Simulation summary

Pt2SnSb [P-6m2, hexagonal] by DFT (r2SCAN) => density 12.74 g/cm³, formation energy with respect to competing phases -1 meV per atom, cohesion energy 4.82 eV atom⁻¹, DOS(E_F) 0.36 per eV per atom
IrGaGe3 [P3121, trigonal] by DFT (r2SCAN) => calculated electronic band gap 0.00 eV
full-Heusler YPd2Pb by DFT (r2SCAN) => density 10.55 g/cm³, formation energy with respect to competing phases 11 meV per atom, cohesion energy 4.53 eV atom⁻¹, DOS(E_F) 0.46 per eV per atom
K2CdBr2F2 [I4/mmm, tetragonal], (001) surface plane by r2SCAN+rVV10 => semilocal ionization energy 7.19 eV, χ (semilocal DFT) 3.33 eV
Os(0001) (ε = +2%, T = 160 °C, p = 100 Pa) by VASP (RPBE) (remark: counted from water less hydrogen) => ΔE(O*) -0.07 eV
monoclinic lithium metatitanate by hybrid DFT (HSE06) => calculated E_g^dir 5.05 eV, density 3.47 g/cm³; vs expt.: density 3.46 g/cm³
BaBi3 [Pm-3m, cubic] by r2SCAN+rVV10 => atomic volume 33.3 Å3/atom
LiLaSnSb [P4/nmm, tetragonal] by r2SCAN+rVV10 => atomic volume 26.9 Å3/atom
Ni2TiSn [Fm-3m] by DFT (r2SCAN) => atomic volume 13.9 Å3/atom; vs expt.: volume 14.11 Å³/atom (diffraction)
Pd5P [Cmcm], (130) surface by PET-MAD (on structures that it relaxed, not DFT) => activation energy for dissociative chemisorption of CH4(g) (ML potential energies and geometries) 0.64 eV, MLIP activation barrier E_a for dissociation of adsorbed CH4 at MLIP-optimized geometries 0.90 eV
BaZrSi3O9 [P-6c2], ion: Cu, by: interstitial by the learned potential PET-MAD (on structures that it relaxed and DFT didn't) => Cu interstitial migration energy E_m (machine learning interatomic potential) 0.93 eV, MLFF-predicted migration energy E_m for 3D diffusion of Cu_i 1.52 eV
CoMnFe2N4 [I-42m, tetragonal] by DFT (r2SCAN) => maximum on-site magnetic moment 3.03 Bohr magnetons, magnetic polarization J 0.00 T, magnitude of the spin polarisation of the Fermi-level density of states 91 %